DFT results

## copper(II) selenide (CuSe) in P4/nmm, #129
PBE+D3(BJ) results
volume per atom: 18.1 Å^3/atom
experiment: CuSe (P63/mmc): volume = 19.31 Å³/atom (diffraction)

## strontium zirconium niobium oxide (Sr2ZrNbO6) in P4/mmm, #123
SevenNet-0 (machine-learned potential) results
minimum optical phonon frequency ω_min at the Γ point (imaginary modes negative): -127.2 cm^-1

## intermetallic RhCo2 in P-3m1, #164, +2% (0001) biaxial strain
PBE+rVV10L results
electronic DOS in a window of about ±0.2 eV centered on the Fermi energy: 1.150 states/eV per atom
degree of spin polarisation around EF: -8.10 %
maximum site-projected spin moment: 1.682 μ_B

## BaB6 in Pm-3m, +3% biaxial strain in the (111) plane
GGA-PBEsol results
a-axis length: 4.312 Å
mass density: 4.192 g/cm³
average distance from each atom to its closest neighbor: 1.962 Å
shortest B–neighbor distance in the first coordination shell: 1.775 Å
maximum distance from B to its first-shell neighbors: 1.806 Å
lattice strain Δd/d0 of the (111) planes: -1.421 %
experiment: unstrained BaB6 (cubic hexaboride, Pm-3m): a = 4.268 Å; unstrained BaB6 (cubic, Pm-3m): density = 4.35 g/cm³